Simulation summary

Mn2NiGe [P4/mmm]
functional: PBEsol+DMFT
largest lasting moment of a d shell in the paramagnet: 3.140 μB
largest instantaneous moment of a d shell: 3.390 μB

ordered Hg0.5Zn0.5Te0.25S0.75 [Cm]
functional: TPSSh
calculated smallest direct gap: 0.296 eV

AgAu2InSb2 [P-4m2]
functional: TPSS
density of states within about 0.2 eV of the Fermi level: 0.350 states/eV per atom

Cs2SeF2Br4 [I4/mmm]
functional: PET-MAD-S 1.6 (machine-learned potential)
highest zone-centre vibration of the computed cell: 435.9 cm⁻¹

CaScRh2 [P4/mmm], on the lattice of CaYRh2
functional: r²SCAN
mean distance to the nearest neighbour: 2.891 Å
mean distance from the Sc site to its 8 nearest neighbours: 2.821 Å

BaBi5 [C2/m]
functional: r²SCAN
volume: 35 Å³ per atom

dimercury difluoride [I4/mmm]
functional: r²SCAN+rVV10
remark: without LO-TO splitting
highest zone-center phonon: 340 cm⁻¹

SbGaSSe2 [R3m]
functional: r²SCAN
remark: doubtful
hole mass (harmonic mean over directions): 0.931 m_e

PbSi5C6 [C222]
functional: r²SCAN+rVV10
remark: doubtful: it includes the strain energy of another functional's geometry
formation energy: 0.0 eV per atom

TiVCo2As2 [P-4m2]
functional: PET-OMat-S (machine-learned potential)
bulk modulus: 146 GPa

B3N2P [R32]
functional: rev-vdW-DF2
lowest optical phonon at the zone centre (negative if imaginary): 26.25 cm⁻¹

YNiIn [P-62m]
functional: r²SCAN
density of states within about 0.2 eV of the Fermi level: 0.755 states/eV per atom

lithium gallium disulfide [I-42d]
functional: r²SCAN+rVV10
electron effective mass: 0.36 electron masses

HfWS2Te2 [P-6m2]
functional: vdW-DF2
volume: 27 Å³ per atom

Ta2CrCo3 [R-3m]
functional: SevenNet-0 (machine-learned potential)
volume: 13 Å³ per atom

PdSiS3 [C2/m], -1.5% axial strain in the [010] direction
functional: rVV10
remark: without LO-TO splitting
highest zone-center phonon: 543 cm⁻¹

CaZrIr2 [P4/mmm]
functional: r²SCAN+SOC
formation energy: -0.7 eV per atom

ScInN2 [Pmmn], at 4 GPa
functional: HSE06+BSE
refractive index at 589 nm with excitons: 2.968

Ge6S3Se2Te [C2/m]
functional: GGA-PBEsol
bulk modulus: 47 GPa

Rb2TeSOF4 [Cm]
functional: GGA-PBEsol
bulk modulus: 18 GPa

K2TeCl4 [I4/mmm]
functional: LDA
lowest optical phonon at the zone centre (negative if imaginary): 46.37 cm⁻¹

AgHg2InSe4 [I-42m]
functional: LDA
volume: 28 Å³ per atom

SrPdZn2 [R3m]
functional: r²SCAN
volume: 23 Å³ per atom

Sr2Ca2Cd2P2BiSb [Cm]
functional: GGA-PBEsol
remark: without LO-TO splitting
highest zone-center phonon: 261 cm⁻¹

AlB2-type zirconium boride, +4.5% [0001]/[1-100] shear strain
functional: GGA-PBEsol
remark: without LO-TO splitting
highest zone-center phonon: 788 cm⁻¹

ordered IrNiGe0.5Si0.5 [P4mm]
functional: LDA
remark: doubtful: it includes the strain energy of another functional's geometry
formation energy: -0.4 eV per atom

CaFeOS [Cmc21]
functional: r²SCAN0
volume: 17 Å³ per atom
experimental value: CaFeOS (P63mc): volume 17.29 Å³/atom (293 K, diffraction)

Cd3Pt6CoNi2 [C2/m]
functional: GGA-PBEsol
formation energy: -0.1 eV per atom

BeCu2BrCl3 [Cm], (010)-plane biaxial strain: -2.4%, cell clamped out of plane
functional: GFN1-xTB (tight binding)
lowest optical phonon at the zone centre (negative if imaginary): 62.04 cm⁻¹

BaRh2GeAs [I4mm], +3% biaxial strain in the (001) plane, other dimensions held
functional: HSE
density of states within about 0.2 eV of the Fermi level: 0.398 states/eV per atom
energy relative to the unstrained cell: 23.49 meV/atom
mean in-plane stress, positive in tension: 5.560 GPa

ordered YSc0.5Al0.5N2 [Pmmm]
functional: GGA-PBEsol
electron effective mass: 0.18 electron masses

Sr4MgTe5 [I4/mmm]
functional: PET-OMat-S (machine-learned potential)
bulk modulus: 33 GPa